Computed values

| crystal | space group | system | method | remark | result | measured |
|---|---|---|---|---|---|---|
| tetragonal ZnAgLa2Sb4 | P-4m2, no. 115 | -1% biaxial strain parallel to (001) | r²SCAN | - | ε⊥ (normal to the (001) plane) 1.060 % | - |
| rhombohedral SnPbLa2O6 | R-3, no. 148 | - | LDA | - | lowest q = 0 optical phonon frequency ν_opt (minus sign if imaginary) 89.21 cm⁻¹ | - |
| InP | - | - | LDA | doubtful | εs 14.9 | static permittivity 12.4 (zincblende, 298 K) |
| monoclinic Al3GaP3As | Cm, no. 8 | -1% biaxial strain parallel to (001) | GLLB-SC | - | harmonic average of the effective mass of holes over crystal directions 0.321 m_e | - |
| tetragonal FeMnAs | P4/nmm, no. 129 | - | GGA-PBEsol | - | cell volume per atom 12.8 A^3/atom | volume 14.00 Å³/atom (diffraction) |
| orthorhombic SnZrSr2O6 | Pmm2, no. 25 | - | GGA-PBEsol | - | ρ 5.794 g/cc; avg. NN distance rNN 2.185 angstrom; cell parameter a 4.107 angstrom; b-axis length 8.155 angstrom; unit cell dimension c 4.117 angstrom; average Sr-site bond length (4 nearest neighbors) 2.812 angstrom | - |
| tetragonal TiZrS4 | I-4m2, no. 119 | +2% biaxial strain in (110), no Poisson relaxation | GGA-PBEsol | - | E_strain 5.603 meV per atom; mean biaxial stress (tension positive) 2.232 GPa | - |
| TiTaCoAl3 | Amm2 | - | r²SCAN | - | N(E) within ~0.2 eV of EF 0.502 states/eV per atom; spin polarization P close to the Fermi level -29.69 %; maximum site-projected spin moment 1.550 μB | - |
| monoclinic SnMg4SiO8 | P2/m, no. 10 | - | rigid-ion Morse (force field) | - | cell volume per atom 10.3 A^3/atom | - |
| B2 AgMg | - | -1.5% biaxial strain parallel to (111) | GGA-PBEsol | - | cell parameter a 3.258 angstrom; ρ 6.350 g/cc; avg. NN distance rNN 2.807 angstrom; shortest Mg–neighbor distance in the first coordination shell 2.807 angstrom; longest center-to-vertex distance in the Mg coordination polyhedron 2.862 angstrom; ε⊥ (normal to the (111) plane) 0.677 % | unstrained AgMg (CsCl type (B2), Pm-3m): a = 3.287 Å; unstrained AgMg (beta', Pm-3m): density 6.05 g/cm³ (single crystal, 250 K) |
| orthorhombic SnZr3Hf4 | Pmm2, no. 25 | -0.5% uniaxial deformation along [010] | GGA-PBEsol | - | N(E) within ~0.2 eV of EF 0.903 states/eV per atom; E_strain 0.175 meV per atom; uniaxial stress (tension positive) -0.739 GPa | - |
| delta2-MoN | - | -2.25% biaxial strain parallel to (11-20) | LDA | - | N(E) within ~0.2 eV of EF 0.455 states/eV per atom; average band velocity magnitude at EF 6.983 10⁵ m/s | - |
| rhombohedral SnMg2SiO6 | R3, no. 146 | - | MACE-MPA-0 (machine-learned potential) | - | cell volume per atom 10.4 A^3/atom | - |
| Ga-I | - | +1% biaxial strain in (100), no Poisson relaxation | GGA-PBEsol | doubtful: the k-mesh, or the interpolation on it, may be too coarse; without LO-TO splitting | ω_max(Γ) 232 cm⁻¹ | unstrained Ga (Cmce): highest zone-centre phonon 246 cm⁻¹ (Raman scattering) |
| cubic AuNi4Er | F-43m, no. 216 | - | r²SCAN | - | magnetic moment 0.73 μ_B/atom | - |
| Sr3HfTi2O9 | P4/mmm | - | LAK | - | calculated lowest direct bandgap 2.775 eV | - |
| rhombohedral ZnMg | R-3m, no. 166 | - | r²SCAN | doubtful: it includes the strain energy of another functional's geometry | relative energy vs. the P63/mmc polymorph 115.4 meV per atom | - |
| BiSb3Se6 | - | sheet | PW91 | - | average electron effective mass 0.12 m_e | - |
| trigonal LuLaO3 | P3m1, no. 156 | [0001], [1-100] shear strain component = +6.75% | GGA-PBE | doubtful | shortest O–neighbor distance in the first coordination shell 2.137 angstrom | - |
| tetragonal Sn4PbSe5 | I4/mmm, no. 139 | +2.25% [100] uniaxial strain, lateral dimensions fixed | PET-OMAD-S (machine-learned potential) | - | E_strain 3.173 meV per atom; uniaxial stress (tension positive) 1.622 GPa | - |
| monoclinic GeSi5N8 | Pm, no. 6 | -0.8% uniaxial deformation along [100] | GGA-PBE | - | calculated energy gap 3.92 eV | - |
| tetragonal Nb3Sr2BaO9 | P4/mmm, no. 123 | -2.25% biaxial strain parallel to (001) | GGA-PBEsol | - | cell parameter a 3.949 angstrom; unit cell dimension c 12.29 angstrom; ρ 6.371 g/cc; avg. NN distance rNN 2.153 angstrom; shortest Sr–neighbor distance in the first coordination shell 2.792 angstrom; longest center-to-vertex distance in the Sr coordination polyhedron 2.836 angstrom | - |
| monoclinic Al2NiCo | P2/m, no. 10 | - | GGA-PBE | - | cell volume per atom 12.5 A^3/atom | - |
| monoclinic Ge5Si7 | Cm, no. 8 | - | GGA-PBEsol | - | cell parameter a 20.19 angstrom; b-axis length 3.892 angstrom; unit cell dimension c 6.424 angstrom; ρ 3.683 g/cc; avg. NN distance rNN 2.372 angstrom; angle β between the conventional lattice vectors a and c 90.01 degrees | - |
| Sn4S5Se3 | - | sheet, biaxial strain ε∥ = +1.2% | GGA-PBEsol | - | avg. NN distance rNN 2.612 angstrom; z_max − z_min of the atomic positions 3.337 angstrom; shortest Sn–neighbor distance in the first coordination shell 2.572 angstrom; longest center-to-vertex distance in the Sn coordination polyhedron 2.712 angstrom | - |
| tetragonal PbLi2PAs | P4mm, no. 99 | - | r2SCAN+D3(BJ) | - | N(E) within ~0.2 eV of EF 0.378 states/eV per atom | - |
| tetragonal MoCrO6 | P4/mmm, no. 123 | - | PET-OMAD-S (machine-learned potential) | without LO-TO splitting | ω_max(Γ) 818 cm⁻¹ | - |
| Sn2GeSi2 | R3m | +2% biaxial strain in the (0001) plane, other dimensions held | GFN1-xTB (tight binding) | - | E_strain 9.032 meV per atom; mean biaxial stress (tension positive) 2.593 GPa | - |
| orthorhombic ZrSnGe2Se8 | Pmm2, no. 25 | under 2 GPa | r2SCAN+rVV10 | - | N(E) within ~0.4 eV of EF 0.395 states/eV per atom | - |
| 6H-ZnSe | - | +3% uniaxial deformation along [1-100] | GGA-PBEsol | - | cell volume per atom 22.6 A^3/atom | unstrained ZnSe (F-43m): volume 22.55 Å³/atom (diffraction) |
| trigonal MoHfN2 | P-3m1, no. 164 | - | MACE-MPA-0 (machine-learned potential) | - | lowest q = 0 optical phonon frequency ν_opt (minus sign if imaginary) 115.7 cm⁻¹ | - |
| trigonal WNbSe3Te | P3m1, no. 156 | - | rVV10 | - | ΔHf -0.47 eV/atom | - |